{"compound": "F", "space_group": "I4/m", "method": "rVV10", "theoretical bandgap [eV]": 2.6}
{"compound": "TaInS2 (tantalum indium sulfide)", "space_group": "P-6m2, #187", "system": "uniaxial strain ε = +1.2% along [0001]", "method": "DFT (PBEsol)", "theoretical bandgap [eV]": 0.0}
{"compound": "MgCN2", "space_group": "R-3m, #166", "system": "uniaxial strain ε = -1% along [0001]", "method": "QSGW", "theoretical bandgap [eV]": 7.1}
{"compound": "GaAl2P3 (gallium aluminum phosphide)", "space_group": "P3m1, #156", "method": "HSE06 hybrid DFT", "theoretical bandgap [eV]": 2.3}
{"compound": "CaAgO2 (calcium silver oxide)", "space_group": "P4/mmm, #123", "system": "keeping the SrAgO2 lattice", "method": "HSE06 hybrid DFT", "theoretical bandgap [eV]": 0.0}
{"compound": "SbSO3F", "space_group": "P21/m, #11", "method": "r2SCANh+SOC", "theoretical bandgap [eV]": 4.9}
{"compound": "ordered CuIn0.5Ga0.5Se1.5S0.5", "space_group": "P1, #1", "method": "HSE06 hybrid DFT", "theoretical bandgap [eV]": 1.3}
{"compound": "La4N2O3", "space_group": "C2/m, #12", "method": "DSH+SOC", "theoretical bandgap [eV]": 3.2}
{"compound": "NbV7Ru4 intermetallic", "space_group": "Cm, #8", "method": "DFT (PBEsol)", "theoretical bandgap [eV]": 0.0}
{"compound": "HfGe (hafnium germanide)", "space_group": "P63/mmc, #194", "system": "starting from the wurtzite structure", "method": "HSE12s", "theoretical bandgap [eV]": 0.0, "measured": "HfGe (Pnma): band gap = 0 eV (metallic, no gap)"}
{"compound": "ordered In0.25Ga0.75P0.5Sb0.5", "space_group": "C2, #5", "method": "HSE06 hybrid DFT", "theoretical bandgap [eV]": 1.2}
{"compound": "Ru5NiAl6 intermetallic", "space_group": "P4/mmm, #123", "method": "MS0", "theoretical bandgap [eV]": 0.0}
{"compound": "ordered Rb0.5Na0.5MgSb", "space_group": "P4mm, #99", "method": "r2SCAN meta-GGA", "theoretical bandgap [eV]": 1.4}
{"compound": "SrBi2O4 (strontium bismuth oxide)", "space_group": "R-3m, #166", "method": "r2SCAN meta-GGA", "theoretical bandgap [eV]": 2.6}
{"compound": "Ca2PtSn intermetallic", "space_group": "P4/mmm, #123", "method": "r2SCAN+SOC", "theoretical bandgap [eV]": 0.0}
{"compound": "Al2CO", "space_group": "P-4m2, #115", "system": "(001) plane strained biaxially by -1%", "method": "RS-DDH", "theoretical bandgap [eV]": 2.1}
{"compound": "InAu2Bi intermetallic", "space_group": "Pm, #6", "system": "pressure: 8 GPa", "method": "AM05", "theoretical bandgap [eV]": 0.0}
{"compound": "Al3GaP2NAs", "space_group": "Pm, #6", "method": "DFT (PBEsol)", "theoretical bandgap [eV]": 0.0}
{"compound": "IrCoSi2", "space_group": "Pmn21", "method": "HISS", "theoretical bandgap [eV]": 0.0}
{"compound": "BS", "space_group": "Fmm2", "method": "r2SCANh", "theoretical bandgap [eV]": 2.9, "measured": "BS (rhombohedral layered r-BS, R-3m): band gap = 3.1 eV (powder, 300 K, UV-visible absorption spectroscopy)"}
{"compound": "hexagonal GaInO3", "system": "(11-20) plane strained biaxially by -0.8%", "method": "r2SCAN meta-GGA", "theoretical bandgap [eV]": 2.2, "measured": "unstrained GaInO3 (β-Ga2O3 type, C2/m): band gap = 3.3 eV (approximate)"}
{"compound": "A15 BiNb3", "method": "HSE06 hybrid DFT", "theoretical bandgap [eV]": 0.0, "measured": "band gap = 0 eV (A15, a metal, no gap)"}
{"compound": "ZnScSe2 (zinc scandium selenide)", "space_group": "P4/mmm, #123", "method": "DFT (PBEsol)", "theoretical bandgap [eV]": 0.0}
{"compound": "WMoRuPt intermetallic", "space_group": "Ama2, #40", "method": "DFT (PBEsol)", "theoretical bandgap [eV]": 0.0}